Computed values

ZrTi₂GeO₈ in Pm, no. 6, Ge_Ti (q = 0) (site 2 of 2), simulation box of 24 atoms / r²SCAN / calculated widest gap near the Fermi level: 3.616 eV / calculated gap between filled and empty levels: 3.616 eV
Pb₃S₂Te in P3̄m1, no. 164, As_Te, 1-in-4 replacement / GGA-PBE / calculated widest gap near the Fermi level: 0.303 eV / calculated gap between filled and empty levels: 0.000 eV
Ga₄As₃P in P4̄3m, no. 215, As_P (q = 0), simulation box of 32 atoms / HSEsol / calculated widest gap near the Fermi level: 1.241 eV / calculated gap between filled and empty levels: 1.241 eV; vs expt.: Ga4As3P (alloy, F-43m): band gap 1.72 eV (film, photoluminescence)
GaAlN2 in Pmn21 / GGA-PBEsol / calculated widest gap near the Fermi level: 2.869 eV / calculated gap between filled and empty levels: 2.869 eV